DFT results

TiCrAs (space group P-62m)
functional: r2SCAN
Ti 3d partial density of states at the Fermi level per eV per Ti atom: 0.85
Cr 3d partial density of states at the Fermi level per eV per Cr atom: 0.94
As 4s partial density of states at the Fermi level per eV per As atom: 0.028
As 4p partial density of states at the Fermi level per eV per As atom: 0.12

intermetallic Mg3Ni2 (space group No. 148)
functional: r2SCAN
principal component of the electric field gradient at the nickel site: -1.30 ×10²¹ V/m²
(V_xx − V_yy)/V_zz at the Ni site: 0.37
size of the Ni NMR quadrupolar coupling C_Q: 5.11 MHz
highest NQR transition frequency for Ni: 2.61 MHz

Cs2SbAs (space group No. 44)
functional: r2SCAN+rVV10
m_e* along a: 0.13 m₀
electron m* (∥ b): 0.58 m₀
electron m* (∥ c): 0.66 m₀

BaBeNpN3 (barium beryllium neptunium nitride) (space group No. 2)
functional: HSE06
theoretical lowest direct bandgap: 2.15 eV

Dy5Tl3 (space group I4/mcm)
functional: r2SCAN
reflectance at a wavelength of 450 nm: 33 %
reflectance at a wavelength of 550 nm: 41 %
reflectance at a wavelength of 633 nm: 53 %
reflectance at a wavelength of 650 nm: 54 %

MgHgSn2As4 (magnesium mercury tin arsenide) (space group No. 82)
functional: r2SCAN+rVV10
band center ε_4s − E_VBM of occupied As states: -10.67 eV
number of 4p electrons per arsenic atom in filled states: 4.0
band center ε_4p − E_VBM of occupied As states: -2.48 eV

intermetallic LiTiPdGa (space group No. 216)
functional: r2SCAN
energy separation ΔE to the next valence band: 0.18 eV

Nb6FeAs2 (space group P-62m)
functional: r2SCAN
Drude plasma frequency: 2.60 eV
root mean square (RMS) electron velocity on the Fermi surface: 2.48 ×10⁵ m/s
ρ_0λ product: 19.6 ×10⁻¹⁶ Ω m²
lowest plasma frequency ω_p: 2.54 eV
plasma frequency along the direction where it is highest: 2.73 eV
product of resistivity and electron mean free path along the most favourable axis: 18.8 ×10⁻¹⁶ Ω m²

ErTiSi (erbium titanium silicide) (space group No. 129)
functional: r2SCAN
average atomic basin volume of erbium from Bader analysis: 17.6 Å^3
average atomic basin volume of titanium from Bader analysis: 13.5 Å^3
average atomic basin volume of silicon from Bader analysis: 29.1 Å^3

LaRhPtAs2 (lanthanum rhodium platinum arsenide) (space group No. 129)
functional: HSE06
maximum absolute local magnetic moment on Rh (atomic-sphere integration): 0.49 μB

Hf3Ni7Si4 (hafnium nickel silicide) (space group No. 12)
functional: r2SCAN
absorptive part of the interband relative permittivity at 0.5 eV: 73
absorptive part of the interband relative permittivity at 0.75 eV: 49
absorptive part of the interband relative permittivity at 1 eV: 30
absorptive part of the interband relative permittivity at 1.25 eV: 27
absorptive part of the interband relative permittivity at 1.5 eV: 24
absorptive part of the interband relative permittivity at 2 eV: 21

Ra2GdNbO6 (space group Fm-3m)
functional: r2SCAN
energy above the convex hull: 0.0 meV/atom
cohesion energy: 6.33 eV/atom
crystallographic density D_x: 8.34 g/cc
ΔH_f (incl. SOC): -3.284 eV/atom

NdCrGe3 (neodymium chromium germanide) (space group No. 194)
functional: r2SCAN
remark: metallic, and in good metals electrons carry most of the heat
bulk-to-shear modulus ratio: 1.58
speed of sound (longitudinal): 4.61 km s⁻¹
shear-wave speed c_s: 2.70 km s⁻¹
Debye sound velocity v_D: 3.00 km s⁻¹
Debye temperature θ_D: 333 K
minimum phonon thermal conductivity: 0.78 W/m-K

La2BiSb4 (lanthanum bismuth antimonide) (space group No. 115)
functional: r2SCAN+rVV10
g(E_F): 0.39 per eV per atom

intermetallic CrNi6Rh (space group No. 187)
functional: r2SCAN
magnetization M: 1.08 μ_B/atom

Ni5Pt6Sn (space group Immm)
functional: r2SCAN
g(E_F): 0.92 per eV per atom

intermetallic ScRuPdZn (space group No. 47)
functional: r2SCAN
reflection dip wavelength λ_dip: 400 nm
reflectivity at the dip: 50 %

iron monoantimonide (space group No. 51)
functional: r2SCAN+rVV10
ρλ product along the least favorable axis: 25.7 ×10⁻¹⁶ Ω m²
transport spin polarization: 46 %

Cs2ZnS2 (cesium zinc sulfide) (space group No. 72)
functional: r2SCAN+rVV10
c-axis hole mass m_h,c: 1.7 m₀
hole effective mass along a: 2.6 m₀
hole effective mass along the b axis: 16 m₀

intermetallic Hf4MoPd3 (space group No. 123)
functional: r2SCAN
absorption cross section per particle volume (C_abs/V) for a small sphere immersed in water, 400 to 700 nm: 21 μm²/μm³
absorption cross section per particle volume (C_abs/V) for a small sphere immersed in water, 700 to 1350 nm: 5.9 μm²/μm³

Fe2Pt3Cu2 (space group Cmmm)
functional: r2SCAN
number of 3d electrons per iron atom in filled states: 6.5
barycentre of the filled part of the Fe 3d band referenced to the Fermi energy: -3.31 eV
number of 5d electrons per platinum atom in filled states: 9.1
barycentre of the filled part of the Pt 5d band referenced to the Fermi energy: -3.56 eV
number of 3d electrons per copper atom in filled states: 9.8
barycentre of the filled part of the Cu 3d band referenced to the Fermi energy: -2.66 eV

intermetallic RhPtZnIn (space group No. 216)
functional: r2SCAN
Rh 4d partial density of states at the Fermi level per eV per Rh atom: 1.04
Pt 5d partial density of states at the Fermi level per eV per Pt atom: 0.43
Zn 3d partial density of states at the Fermi level per eV per Zn atom: 0.007
In 5s partial density of states at the Fermi level per eV per In atom: 0.038
In 5p partial density of states at the Fermi level per eV per In atom: 0.42

intermetallic MgZr3Cu4 (space group No. 139)
functional: r2SCAN
principal component of the electric field gradient at the magnesium site: 0.22 ×10²¹ V/m²
(V_xx − V_yy)/V_zz at the Mg site: 0.00
size of the Mg NMR quadrupolar coupling C_Q: 1.04 MHz
highest NQR transition frequency for Mg: 0.313 MHz
principal component of the electric field gradient at the copper site: 1.13 ×10²¹ V/m²
(V_xx − V_yy)/V_zz at the Cu site: 0.15

Na2TlYF8 (sodium thallium yttrium fluoride) (space group No. 47)
functional: HSE06
theoretical bandgap energy: 4.98 eV

Ba2Zn3In4Ga (space group P-4m2)
functional: r2SCAN
principal component of the electric field gradient at the barium site: 3.70 ×10²¹ V/m²
(V_xx − V_yy)/V_zz at the Ba site: 0.67
size of the Ba NMR quadrupolar coupling C_Q: 21.1 MHz
highest NQR transition frequency for Ba: 11.3 MHz
principal component of the electric field gradient at the gallium site: -4.97 ×10²¹ V/m²
(V_xx − V_yy)/V_zz at the Ga site: 0.00

intermetallic TiNbNi6 (space group No. 187)
functional: r2SCAN
minimum Ni–Ni interatomic distance: 2.46 Å
shortest Nb–Ni bond length: 2.54 Å
shortest Ti–Ni bond length: 2.54 Å

C3H7NO4 (space group No. 33)
functional: r2SCAN+rVV10
energy separation ΔE to the next valence band: 0.00 eV

indium(III) sulfide (space group No. 169)
functional: r2SCAN
band gap E_g neglecting spin-orbit coupling (r2SCAN): 2.17 eV
experiment: In2S3 (beta, tetragonal, I41/amd): band gap = 2.0 eV (single crystal, optical absorption)

CrTi3S8 (chromium titanium sulfide) (space group No. 166)
functional: r2SCAN+rVV10
largest sphere-integrated spin magnetic moment: 2.48 μB

intermetallic Ca5Ga3 (space group No. 140)
functional: r2SCAN
formation energy from the elements: -0.43 eV/atom

intermetallic ZrNbTc2 (space group No. 123)
functional: r2SCAN
shortest Nb–Tc bond length: 2.75 Å
shortest Zr–Tc bond length: 2.84 Å

La3IrC4 (lanthanum iridium carbide) (space group No. 12)
functional: r2SCAN
minimum C–C interatomic distance: 1.33 Å
shortest Ir–C bond length: 1.96 Å
shortest La–C bond length: 2.58 Å